RPA@r²SCAN run on In4SnC2Se [P-6m2, hexagonal] finished: formation energy = 0.5 eV/atom
DFT (PBEsol) run on Na2Mn3Cl8 [R-3m, rhombohedral], 120° spin structure finished: mean distance to the nearest neighbour = 2.551 Å
hybrid DFT (HSE06) run on LaPdAl5 [P4/mmm, tetragonal] finished: volume = 19 Å³/atom
DFT (r2SCAN) run on Cs2PdO2 [Immm] finished: lowest optical phonon at the zone centre (negative if imaginary) = 51.40 cm⁻¹
rev-vdW-DF2 run on TaW3S5Se3 [Cm, monoclinic], (100)-plane biaxial strain: -1% finished: volume = 19 Å³/atom
DFT (r2SCAN) run on La2InO2 [I4/mmm, tetragonal], (001)-plane biaxial strain: -0.8% finished: lattice constant a = 4.011 Å, lattice constant c = 15.12 Å, density = 5.798 g/cm³, mean distance to the nearest neighbour = 2.648 Å, shortest distance from In to its first shell of neighbours = 3.806 Å, longest distance from In to its first shell of neighbours = 4.279 Å
MGGAC run on MnRu [Pm-3m, cubic] finished: density of states within about 0.2 eV of the Fermi level = 0.487 states/eV per atom, mean Fermi velocity = 6.379 10⁵ m/s, spin polarisation near the Fermi level = 55.22 %, largest spin moment on one atom = 3.447 μB
PET-OMat-S (machine-learned potential) run on Ta2TiSi3C6 [P3m1, trigonal] finished: bulk modulus = 186 GPa
MGGAC run on Al2Se3S2 [Cm, monoclinic], uniaxial ε_[010] = +2%, ε_⊥ = 0 finished: hole mass (harmonic mean over directions) = 1.438 m_e
DFT (PBEsol) run on Zn2In3MnS8 [R-3m, rhombohedral] finished: reflectance at 589 nm = 27.86 %, refractive index at 589 nm = 3.065, extinction coefficient at 589 nm = 0.686, refractive index at 193 nm = 2.074, extinction coefficient at 193 nm = 2.034
DFT (r2SCAN) run on Al4NP2Sb [Ima2, orthorhombic] finished: density = 3.280 g/cm³, mean distance to the nearest neighbour = 2.189 Å, lattice constant a = 7.597 Å, lattice constant b = 7.616 Å, lattice constant c = 10.70 Å
DFT (PBEsol) run on β-Mg2V2O7, [010] axis strained uniaxially by -1% finished: volume = 12 Å³/atom [measured: unstrained Mg2V2O7 (P-1): volume 12.13 Å³/atom (diffraction)]
hybrid DFT (HSE06) run on NiPdSi [P4/nmm] finished: density of states within about 0.2 eV of the Fermi level = 0.103 states/eV per atom
DFT-LDA run on ordered Zr0.5Hf0.5O2 [R-3m, rhombohedral] finished: volume = 11 Å³/atom
r²SCAN+SOC run on HfSc2Pt2Ag3 [Amm2, orthorhombic], 10 GPa finished: density of states within about 0.2 eV of the Fermi level = 0.498 states/eV per atom
r²SCAN+rVV10 run on As4Se2S3 [C2/c, monoclinic], [100] axis strained uniaxially by -3.6% finished: electron effective mass = 0.55 m_e
DFT (r2SCAN) run on ZnO2 [Fm-3m, cubic] finished: density of states within about 0.2 eV of the Fermi level = 1.191 states/eV per atom, mean Fermi velocity = 2.969 10⁵ m/s, energy relative to the Pa-3 structure = 668.0 meV/atom
MS0 run on SnGe4C [Cm, monoclinic] (remark: doubtful: it includes the strain energy of another functional's geometry) finished: formation energy = 0.4 eV/atom
hybrid DFT (HSE06) run on NbMo3Co3 [P-6m2, hexagonal], [11-20] axis strained uniaxially by -0.75% finished: calculated band gap = 0.0 eV
DFT (r2SCAN) run on MgSnBi2 [I-42d, tetragonal] finished: lattice constant a = 6.730 Å, lattice constant c = 13.30 Å, density = 6.186 g/cm³, mean distance to the nearest neighbour = 2.893 Å, shortest distance from Mg to its first shell of neighbours = 2.884 Å, longest distance from Mg to its first shell of neighbours = 2.884 Å
DFT-LDA run on C3H7NO2Te [P212121, orthorhombic] finished: electron effective mass = 2.32 m_e
DFT-LDA run on HfZrS3Se [Cm, monoclinic] finished: calculated smallest direct gap = 0.627 eV
PBEsol+DMFT run on NiAg2Sn3 [P3m1, trigonal] finished: largest lasting moment of a d shell in the paramagnet = 0.076 μB, largest instantaneous moment of a d shell = 0.955 μB, mass enhancement of the quasiparticles = 1.151
PET-OMat-S (machine-learned potential) run on MnFeIr2Co2Pb2 [P-4m2, tetragonal] finished: shear modulus (Hill average) = 31.80 GPa, Young's modulus (Hill average) = 88.96 GPa, elastic constant C11 = 209.0 GPa, elastic constant C12 = 92.90 GPa, elastic constant C13 = 137.2 GPa, elastic constant C33 = 162.4 GPa